A (10$\bar{1}$0) slab of rhombohedral intermetallic Ru$_{5}$Rh (No. 155) (thickness t = 4.0 Å) was studied in r²SCAN, where its calculated E$_{g}$ equals 0.00 eV.
Within rVV10, triclinic C$_{7}$NH$_{3}$S (No. 1) (remark: doubtful: this method may have relaxed the cell to another structure than the given one) is found to have a calculated E$_{g}$ of 1.34 eV.
tetragonal aluminum orthoniobate (AlNbO$_{4}$) (No. 109) was studied in HSE, where its calculated E$_{g}$ equals 3.76 eV.
A (010) slab of monoclinic MgMnBi$_{2}$S$_{4}$Cl$_{2}$ (No. 12) (thickness t = 3.8 Å) was studied in HSE (remark: not the ground state), where its calculated E$_{g}$ equals 2.88 eV.
The (010) surface of Zn3SeTe2 (Cc) (6.3 Å film) was studied in r²SCAN, where its calculated E$_{g}$ equals 1.96 eV.
monoclinic ferrous niobate (FeNb$_{2}$O$_{6}$) (No. 12) was studied in HSEsol, where its calculated E$_{g}$ equals 2.84 eV. Measurements on FeNb2O6 (columbite, Pbcn) find a band gap of 2.08 eV (Fe2+ to Nb5+ charge transfer).
Within GGA-PBEsol, the (100) surface of AlB2PAs2 (Imm2) (3.5 Å film) is found to have a calculated E$_{g}$ of 1.44 eV.
Within HSE, a (100) slab of tetragonal niobium vanadium silicide (Nb$_{2}$VSi$_{2}$) (No. 127) (thickness t = 13.0 Å) is found to have a calculated E$_{g}$ of 0.00 eV.
Within rVV10, a 2D sheet of monoclinic MgSb$_{2}$F$_{8}$ (No. 12) (N = 2 layers) is found to have a calculated E$_{g}$ of 4.85 eV.
A (11$\bar{2}$0) slab of rhombohedral molybdenum hemicarbide (Mo$_{2}$C) (No. 166) (thickness t = 5.9 Å) was studied in HISS, where its calculated E$_{g}$ equals 0.00 eV. In experiments on bulk MoC0.5 (alloy, β, hexagonal, P63/mmc), the band gap is 0 eV (a metal, no gap).
A (100) slab of Rb$_{2}$NbO$_{3}$F (thickness ≈ 10 Å, K substituted for the outermost Rb) was studied in optB88-vdW, where its calculated E$_{g}$ equals 0.69 eV.
A (110) slab of rocksalt strontium polonide (thickness t = 11.9 Å) was studied in GGA-PBEsol, where its calculated E$_{g}$ equals 0.98 eV.
Within HISS, a (11$\bar{2}$0) slab of trigonal intermetallic LaAu$_{2}$AgAl$_{2}$ (No. 164) (thickness t = 11.0 Å) is found to have a calculated E$_{g}$ of 0.00 eV.
Within HSE, Ba2Y2TeSe3H2 (Fmmm) is found to have a calculated E$_{g}$ of 1.98 eV.
Within r²SCAN+SOC, a (110) slab of tetragonal intermetallic Mg$_{3}$RhCu$_{2}$ (No. 123) (thickness t = 11.1 Å) is found to have a calculated E$_{g}$ of 0.00 eV.
Within r²SCAN, a (010) slab of monoclinic ordered Cd$_{0.25}$Zn$_{0.75}$Te (No. 8) (thickness t = 10.9 Å) is found to have a calculated E$_{g}$ of 2.05 eV.
Within GW (G0W0 from r²SCAN), triclinic Ag$_{2}$HgGeTeS$_{3}$ (No. 1) is found to have a calculated E$_{g}$ of 1.26 eV.
A (001) slab of orthorhombic copper platinum antimonide (CuPtSb) (No. 64) (thickness t = 12.9 Å) was studied in r²SCAN+D3(BJ), where its calculated E$_{g}$ equals 0.00 eV.
Within HSE, a (010) slab of monoclinic InBNP (No. 8) (thickness t = 4.5 Å) is found to have a calculated E$_{g}$ of 1.11 eV.
A (111) film of Fr2WBr6 (approximately 12 Å thick, indexed in the ordered unit cell, with I on the outermost Br sites) was studied in HSEsol, where its calculated E$_{g}$ equals 0.00 eV.
A (11$\bar{2}$0) slab of rhombohedral LaYAsSb (No. 160) (thickness t = 6.5 Å) was studied in GGA-PBEsol, where its calculated E$_{g}$ equals 0.00 eV.
A (110) slab of cubic intermetallic MgScAu$_{2}$ (No. 225) (thickness t = 7.0 Å) was studied in HSE12s, where its calculated E$_{g}$ equals 0.00 eV.
Within r²SCAN+D3(BJ), monoclinic molybdenum rhenium sulfide (MoReS$_{4}$) (No. 6) is found to have a calculated E$_{g}$ of 0.28 eV.
Within mBEEF, a (100) slab of tetragonal NaBGeO$_{4}$ (No. 82) (thickness t = 4.8 Å) is found to have a calculated E$_{g}$ of 4.84 eV.
rhombohedral ordered Cd$_{0.8}$Zn$_{0.2}$O (No. 160) was studied in HSE, where its calculated E$_{g}$ equals 1.07 eV. In experiments on Cd0.8Zn0.2O (alloy, Fm-3m), the optical gap is 2.52 eV (film, Optical gap).
Within r²SCAN, the (110) surface of Sr2MgSn (Fm-3m) (11.3 Å film) is found to have a calculated E$_{g}$ of 0.00 eV.
Within HISS+SOC, a (100) slab of orthorhombic potassium palladium hydride (KPdH) (No. 63) (thickness t = 10.9 Å) is found to have a calculated E$_{g}$ of 1.79 eV.
A (11$\bar{2}$0) slab of trigonal LaNiO$_{6}$I (No. 149) (thickness t = 10.4 Å) was studied in GGA-PBEsol, where its calculated E$_{g}$ equals 0.31 eV.
cubic intermetallic ZrAuIn (No. 216) was studied in TASK, where its calculated E$_{g}$ equals 0.74 eV.
A (311) slab of cubic calcium difluoride (thickness t = 8.2 Å) was studied in r²SCAN+D4, where its calculated E$_{g}$ equals 6.31 eV. Measurements on bulk CaF2 (Fm-3m) find a band gap of 12.0 eV (approximate value).
Within HSE, tetragonal potassium magnesium hydride (K$_{2}$MgH$_{4}$) (No. 139) is found to have a calculated E$_{g}$ of 4.50 eV.
Within r²SCAN, a (100) slab of tetragonal ordered GaP$_{0.8}$Sb$_{0.2}$ (No. 82) (thickness t = 13.2 Å) is found to have a calculated E$_{g}$ of 1.37 eV.